Simulation summary

Hf2PdNi3Al2 (space group P-4m2); DFT (PBEsol); computed E_g: 0.00 eV
boron monosulfide (space group Fmm2, #42); rev-vdW-DF2; lowest zone-center optical phonon frequency (negative if imaginary): 190.9 1/cm
V2Al3 (space group C2/m, #12), uniaxial strain ε = -2% along [001]; hybrid DFT (HSE06) (remark: without LO-TO splitting); ω_max(Γ): 388 1/cm
ZnRh3 (space group I4/mmm); DFT (PBEsol); basal-plane ρλ: 9.465 10⁻¹⁶ Ω m²; ρλ along the c-axis: 14.06 10⁻¹⁶ Ω m²
SnPt2S4Se2 (space group P3m1, #156), uniaxial strain ε = +1.5% along [1-100]; r2SCAN+D3(BJ); lowest zone-center optical phonon frequency (negative if imaginary): 23.90 1/cm
TaNb2Mo3Al2 (space group C2, #5); r2SCAN+D3(BJ)-ATM; cell volume per atom: 16.1 Å³ per atom
In2PbBr2I2 (space group C2/m, #12), (100) biaxial strain, ε_∥ = +2.4%, ε_⊥ = 0; DFT (r2SCAN) (remark: without LO-TO splitting); ω_max(Γ): 110 1/cm
Ag2In2SeS3 (space group C2, #5), (001) plane strained biaxially by +1.5%; SevenNet-l3i5 (machine-learned potential) (remark: without LO-TO splitting); ω_max(Γ): 282 1/cm
Hf5ZrGa2N2 (space group Amm2, #38); DFT (r2SCAN); enthalpy of formation: -1.14 eV atom⁻¹
dhcp palladium, uniaxial strain ε = -0.8% along [11-20]; GFN1-xTB (tight binding); strain energy per atom: -0.244 meV/atom; uniaxial normal stress (compression negative): -0.142 GPa
barium metatantalate (space group P-31m, #162), (11-20) plane strained biaxially by -3%; HISS; computed smallest direct gap: 6.973 eV; vs experiment: unstrained BaTa2O6 (tetragonal, P4/mbm): band gap 3.8 eV
Ca4BaTe5 (space group I4/mmm, #139); PET-OMAD-S (machine-learned potential); Hill-averaged shear modulus G_H: 22.33 GPa; modulus of elasticity (Hill average): 55.78 GPa; second-order elastic constant C11: 65.32 GPa; second-order elastic constant C12: 34.44 GPa; second-order elastic constant C13: 11.46 GPa; second-order elastic constant C33: 88.01 GPa
LiTaPtCd (space group F-43m, #216); DFT (PBEsol); enthalpy of formation: -0.30 eV atom⁻¹
NiC2N2SeS (space group Cm, #8), uniaxial strain ε = +3% along [010]; r2SCAN+rVV10; unit-cell edge length a: 10.49 Å; b: 3.800 Å; unit-cell edge length c: 6.039 Å; D_calc: 3.147 g/cc; ⟨d_NN⟩: 1.431 Å; smallest first-neighbour distance of nitrogen: 1.162 Å
MgHgSn2P4 (space group I-4, #82); vdW-DF-cx; enthalpy of formation: -0.17 eV atom⁻¹
K2NaBi (space group P63/mmc, #194), (0001) biaxial strain, ε_∥ = -3%, ε_⊥ = 0; r2SCAN-L; strain energy per atom: 10.42 meV/atom; average in-plane stress (tensile positive): -1.310 GPa
NaLiAg2HfS4 (space group P-42m, #111), (001) plane strained biaxially by +1%; DFT (r2SCAN); lowest zone-center optical phonon frequency (negative if imaginary): 38.71 1/cm; ε_∞ (isotropic average): 4.058; mean long-wavelength refractive index: 2.014; birefringence Δn (n_e − n_o): -0.180
rock-salt strontium monoxide (space group Fm-3m, #225), uniaxial strain ε = +0.5% along [110]; SG4; cell volume per atom: 17.0 Å³ per atom; vs experiment: unstrained SrO (Fm-3m): volume 17.01 Å³/atom (diffraction)
NbCoPb (space group F-43m, #216), with the lattice vectors of NbIrPb; DFT (PBEsol); largest local magnetic moment (spin contribution): 0.000 Bohr magnetons
Sr5SeS3Te (space group Cm, #8); hybrid DFT (HSE06); computed smallest direct gap: 3.285 eV
Cd5ZnSSe5 (space group R3, #146), (0001) plane strained biaxially by +0.5%; DFT (PBEsol); cell volume per atom: 26.6 Å³ per atom
Tl2Pb2S3 (space group C2/m, #12), (001) plane strained biaxially by +2%; r2SCAN+rVV10; strain energy per atom: 4.640 meV/atom; average in-plane stress (tensile positive): 1.338 GPa
bromine(I) chloride (space group Cmcm, #63), (100) plane strained biaxially by -1%; HSE06+D3; lowest zone-center optical phonon frequency (negative if imaginary): -125.0 1/cm
Ga2PSb (space group I-42d, #122); r2SCAN+rVV10; computed smallest direct gap: 1.211 eV